AlCdPS (R3m) | HSE | volume: 22.5 Å³/atom
SrIrNi (Imma) | PET-OMat-S (machine-learned potential) | volume: 18.2 Å³/atom
AuBi (Pmma) | rev-vdW-DF2 | volume: 24.9 Å³/atom
AlCo2Sn2 (P-3m1) | PET-OMAD-S (machine-learned potential) | volume: 15.7 Å³/atom
Mo4MnGaSe8 (F-43m), -3% biaxial strain in the (111) plane | CHGNet 0.3.0 (machine-learned potential) | volume: 20.2 Å³/atom
BaCd2Cs2S4 (C2/m) | SevenNet-0 (machine-learned potential) | volume: 33.1 Å³/atom
CuNiPdSi3Y3 (P-6), +2.4% equibiaxial strain in (0001) | HSE | volume: 18.2 Å³/atom
CaIn2Ir2 (I4/mmm), initial space group Fmmm, No. 69 | rMS-RPBEl | volume: 21.8 Å³/atom
Ba3Al2Ge2 (Immm) | PET-MAD-S 1.6 (machine-learned potential) | volume: 31.9 Å³/atom
S6Se4Sn3V2 (P3m1) | rev-vdW-DF2 | volume: 22.1 Å³/atom
Mg2Y2Rh4SnSi3 (C2/m) | MACE-MPA-0 (machine-learned potential) | volume: 17.9 Å³/atom
SbSe2 (P-3m1) | r2SCAN+D3(BJ) | volume: 26.4 Å³/atom
Au3Ta2 (I4/mmm), +2% uniaxial deformation along [100] | r²SCAN | volume: 17.5 Å³/atom
Pb2SeTe4Zn3 (I4mm) | GGA-PBEsol | volume: 26.8 Å³/atom
β-tungsten monoboride (Cmcm), -1.6% uniaxial deformation along [010] | r²SCAN | volume: 10.3 Å³/atom; vs experimental value: unstrained WB (I41/amd): volume 10.27 Å³/atom (diffraction)
Co4Ga (I4/m), -3.6% equibiaxial strain in (001) | LDA | volume: 10.1 Å³/atom
C18H12N2Se2 (P-1) | HSE06+D3(BJ) (remark: doubtful: it relaxed to a cell whose proportions differ from the given one's by over 8%) | volume: 10.8 Å³/atom
C10H22Cl4Se2Sn (C2/c), pressure: 1 GPa | MACE-MPA-0+D3(BJ) (machine-learned potential) | volume: 11.6 Å³/atom; vs experimental value: C10H22Cl4Se2Sn (C2/c) at ambient pressure: volume 11.67 Å³/atom (120 K, diffraction)
Al4CuNiRu2 (P4mm) | PET-OMat-S (machine-learned potential) | volume: 13.2 Å³/atom
Al2LaO6Y (P4/mmm) | MACE-MPA-0 (machine-learned potential) | volume: 10.7 Å³/atom
Te8W5 (C2/m) | r²SCAN | volume: 24.1 Å³/atom
Fe6AlGaB (P-6), spins ferromagnetic | MS-PBEl | volume: 11.5 Å³/atom
Al4S4SeTe (Cm) | r2SCAN+D3(BJ) | volume: 22.5 Å³/atom
Al4Ga3InN2P6 (Cm) | MACE-MPA-0+D3(BJ) (machine-learned potential) | volume: 18.6 Å³/atom